Crystal & Symmetry & System & Functional & Remark & Result & expt. \\
\hline
C3 Ta2 V1 & I4/mmm & ε$_{biax}$ = +0.75% in the (001) plane & DFT (r2SCAN) & - & a 3.122 Å; cell parameter along the c axis 13.18 Å; crystal density 11.60 g/cm^3; ⟨d$_{NN}$⟩ 2.141 Å; shortest C–neighbor distance in the first coordination shell 2.110 Å; d$_{max}$ from C to its first coordination shell 2.309 Å & - \\
Co1 Ni2 Ru1 & Cc & - & DFT (r2SCAN) & - & calculated band gap E$_{g}$ 0.00 eV & - \\
Re1 S4 W1 & - & 2D sheet, uniaxial strain of +2% parallel to the shortest primitive vector, no Poisson relaxation & DFT (PBEsol) & - & density of states within about 0.2 eV of the Fermi energy 0.560 states/eV per atom; E$_{strained}$ − E$_{unstrained}$ 3.185 meV atom⁻¹; uniaxial stress as force per unit width (positive for tension) 1.573 N/m & - \\
Al4 As1 P3 & Amm2 & -1.2% axial strain in the [010] direction & rSCAN & - & mean atomic volume 20.9 Å^3/atom & - \\
KLaZr2Se6 & P4/mmm & - & DFT (r2SCAN) & doubtful: the gap is so narrow that the bands may be inverted & hole effective mass (harmonic mean over directions) 0.605 m₀ & - \\
4H-Ge & - & strained +1.12% in shear between [1$\bar{1}$00] and [0001] & Tersoff (force field) & - & E$_{strained}$ − E$_{unstrained}$ 0.476 meV atom⁻¹; shear stress component 0.601 GPa & - \\
S2 V1 & - & 2D sheet, biaxial in-plane strain ε = +3% & hybrid DFT (HSE06) & - & calculated band gap E$_{g}$ 0.50 eV & - \\
m-LaNbO$_{4}$ & - & ε$_{biax}$ = -1.5% in the (001) plane & CHGNet 0.3.0 (machine-learned potential) & - & E$_{strained}$ − E$_{unstrained}$ 1.793 meV atom⁻¹; average in-plane stress (tensile positive) -1.344 GPa & - \\
As4 Ca1 Mg1 Zn4 & P2/m & strained +1.5% in shear between [100] and [010] & DFT (PBEsol) & without LO-TO splitting & highest Γ-point phonon frequency 232 1/cm & - \\
Ge1 Si2 Sn1 & P31m & - & PBE0 & doubtful: the step to a band edge, which was taken from another method's bands, may not hold here & calculated band gap E$_{g}$ 1.47 eV & - \\
Hf2NbSe6 & Immm & - & DFT (PBE) & - & crystal density 7.559 g/cm^3; ⟨d$_{NN}$⟩ 2.735 Å; a 4.897 Å; cell length b 6.629 Å; cell parameter along the c axis 12.50 Å; average distance from the Nb site to its 8 nearest neighbors 2.790 Å & - \\
Nb1 O4 Zr1 & P2$_{1}$ & - & DFT (LDA) & doubtful & density of states within about 0.4 eV of the Fermi energy 0.401 states/eV per atom & - \\
CuGaSe2 & P3m1 & - & DFT (PBE) & - & density of states within about 0.2 eV of the Fermi energy 0.193 states/eV per atom; mean Fermi velocity ⟨v$_{F}$⟩ 2.438 10⁵ m/s & - \\
As2 Ga1 In4 Sb3 & Cm & ε$_{biax}$ = +0.75% in the (100) plane & PET-OMAD-S (machine-learned potential) & - & E$_{strained}$ − E$_{unstrained}$ 0.901 meV atom⁻¹; average in-plane stress (tensile positive) 0.617 GPa & - \\
Na6 S1 Si1 & P$\bar{6}$m2 & - & PET-OMat-S (machine-learned potential) & - & elastic constant C$_{44}$ 7.19 GPa & - \\
Ag1 Cr1 O4 V1 & Cmcm & - & PBE+U & - & largest local magnetic moment (spin contribution) 3.670 μB & - \\
CsCl-type CaPd & Pm-3m & - & RPBE & - & density of states within about 0.2 eV of the Fermi energy 0.396 states/eV per atom & - \\
rutile MgF$_{2}$ & P4$_{2}$/mnm & at 5 GPa & HSE06@PBE & - & calculated band gap E$_{g}$ 9.74 eV & MgF2 (P42/mnm) at ambient pressure: band gap 12.2 eV \\
Co1 Fe1 Mn1 Ni1 & Pmm2 & ε$_{biax}$ = -1.6% in the (001) plane & MEAM (force field) & - & mean atomic volume 11.3 Å^3/atom & - \\
In1 Lu1 Te2 & I4/mcm & - & DFT (PBE) & - & calculated band gap E$_{g}$ 0.00 eV & - \\
cubic CsGeI3 & Pm-3m & - & PBE+D3 & - & E$_{form}$ -1.16 eV per atom & - \\
GeSb2Se4 & R3m & - & PET-OMAD-S (machine-learned potential) & doubtful: it includes the strain energy of another functional's geometry & ΔE (vs. I$\bar{4}$m2 phase) -73.96 meV atom⁻¹ & - \\
Cd3 Se4 Zn1 & P3m1 & - & PET-MAD-S 1.6 (machine-learned potential) & - & mean atomic volume 27.3 Å^3/atom & - \\
Cl8 Sc1 Ta1 & P2 & - & LAK & doubtful & hole effective mass (harmonic mean over directions) 2.167 m₀ & - \\
Ba3 Hf1 O9 Zr2 & P4/mmm & - & SevenNet-0 (machine-learned potential) & - & G$_{H}$ 90.72 GPa; E$_{VRH}$ 227.8 GPa; elastic constant C$_{11}$ 292.0 GPa; elastic constant C$_{12}$ 87.29 GPa; elastic constant C$_{13}$ 87.11 GPa; elastic constant C$_{33}$ 290.9 GPa & - \\
Ba1 Li2 Mg1 O8 P2 & P$\bar{3}$ & - & DFT (PBE) & - & a 5.090 Å; cell parameter along the c axis 7.183 Å; crystal density 3.766 g/cm^3; ⟨d$_{NN}$⟩ 1.754 Å & - \\
S1 Se3 Ti2 & - & 2D sheet, uniaxial strain ε$_{yy}$ = +0.75%, y in-plane and ⊥ shortest lattice vector & PET-OMAD-S (machine-learned potential) & - & E$_{strained}$ − E$_{unstrained}$ 0.344 meV atom⁻¹; uniaxial stress as force per unit width (positive for tension) 0.427 N/m & - \\
rock-salt KCl & - & - & PET-OMAD-S (machine-learned potential) & - & mean atomic volume 30.4 Å^3/atom & volume 30.94 Å³/atom (diffraction) \\
hcp Cu & P6$_{3}$/mmc & ε$_{biax}$ = -0.8% in the (0001) plane & SevenNet-0 (machine-learned potential) & - & E$_{strained}$ − E$_{unstrained}$ 1.020 meV atom⁻¹; average in-plane stress (tensile positive) -1.754 GPa & - \\
MoSnS2Se2 & - & sheet, on the lattice of ZrSnS2Se2 & DFT (LDA) & doubtful & electron work function 5.74 eV & - \\
MgZn7O8 & Pm & - & PBE+D3(BJ) & - & calculated minimum vertical band gap 1.123 eV & - \\
monoclinic BaBiO$_{3}$ & C2/m & strained +3.38% in shear between [100] and [010] & DFT (r2SCAN) & - & E$_{strained}$ − E$_{unstrained}$ 2.079 meV atom⁻¹; shear stress component 1.255 GPa & - \\